Task: estimate the DFT-r2SCAN result for YCuAl3 (space group I4mm).
Answer: formation energy from the elements -0.49 eV atom⁻¹

Task: estimate the DFT-HSE06 result for AsNaSr (space group P63/mmc, no. 194).
Answer: computed smallest direct gap 1.32 eV

Task: estimate the DFT-HSE06 result for GeLi2MgS4 (space group Pmn21, no. 31).
Answer: computed E_gap 3.86 eV

Q: What does DFT-PBE give for LiMg2MnTe4 (space group I-42m)?
A: The computed E_gap is 0.00 eV.

Q: What does rev-vdW-DF2 give for ClIPd (space group Pc, no. 7)?
A: The formation energy from the elements is -0.39 eV atom⁻¹.

Task: estimate the DFT-HSE06 result for SrCdHf2O6 (space group R3).
Answer: computed E_gap 4.42 eV

Task: estimate the DFT-PBE result for NiRh2Sn (space group Fm-3m, no. 225).
Answer: net magnetic moment μ 0.26 Bohr magnetons per atom
In the lab, it shows a saturation moment per atom of 0.15 μB (L2_1 Heusler, 4.2 K, in 66 kOe field).

Task: estimate the DFT-r2SCAN result for CuNdSi (space group P63/mmc, no. 194).
Answer: formation energy from the elements -0.68 eV atom⁻¹

Task: estimate the r2SCAN+U result for CrMgMnO4 (space group C2/c, no. 15).
Answer: net magnetic moment μ 0.00 Bohr magnetons per atom

Task: estimate the DFT-r2SCAN result for B2Be3Si (space group P-4m2, no. 115).
Answer: net magnetic moment μ 0.00 Bohr magnetons per atom

Task: estimate the DFT-r2SCAN result for IrF3 (space group R-3c) (no spin).
Answer: formation energy from the elements -1.53 eV atom⁻¹
Measurements on Ir2F6 (R-3c) find a formation enthalpy of -1013 kJ/mol (0 K).

Q: What does DFT-r2SCAN give for LuZr4Tl3 (space group I4/mcm)?
A: The rigidity modulus is 47 GPa and the Young's modulus (Y) is 120 GPa.